First-principles data

## cotunnite-type calcium difluoride, uniaxial strain ε = -1% along [010]
PBEsol results
effective mass of electrons: 0.54 mₑ

## ordered Ta0.5Nb0.5N (space group P3m1)
LDA results
lattice constant a: 3.125 Å
cell length c: 5.984 Å
crystal density: 9.907 g cm⁻³
mean nearest-neighbour distance: 1.964 Å

## HfFeIn (space group P2_1/m)
PBE results
highest spin moment of any atom: 1.020 Bohr magnetons

## InGaO3 (space group R32), +1% biaxial strain parallel to (0001)
PBEsol results
effective mass of electrons: 0.17 mₑ

## In5PdSn2 (space group Pmm2)
PBE results
average DOS within approximately ±0.2 eV of the Fermi level: 0.432 states/eV per atom

## InBNSb (space group P3m1), +1.2% biaxial strain parallel to (0001)
PET-MAD-S 1.6 (machine-learned potential) results
min. optical phonon freq. at Γ (imag. as negative): 72.30 cm⁻¹

## YGa2N3 (space group P-3m1)
HSE06 results
theoretical Eg (direct): 2.516 eV

## ordered In0.5Al0.5P0.5Sb0.5 (space group Pmm2), uniaxial strain ε = +1.2% along [001]
PBEsol results
theoretical Eg (direct): 0.211 eV

## vysotskite (PdS) (space group P42/m), at 3 GPa
PBEsol results
cell volume per atom: 17 A^3/atom
lab value: PdS (P42/m) at ambient pressure: volume 17.07 Å³/atom (diffraction)

## CoPdPt2Ni4 (space group Pmmm)
PBEsol results
average DOS within approximately ±0.2 eV of the Fermi level: 1.345 states/eV per atom
spin polarisation near the Fermi level: -55.02 %
highest spin moment of any atom: 1.838 Bohr magnetons

## Pb3Zr2O7 (space group I4/mmm), 6 GPa
mBJ results
effective mass of electrons: 0.49 mₑ

## iron palladium (space group Pm-3m), 1.5 GPa
LDA results
remark: not the ground state
net spin moment: 1.6 Bohr magnetons per atom
lab value: FePd (alloy, Fm-3m) at ambient pressure: saturation moment per atom 1.685 μB (magnetic induction)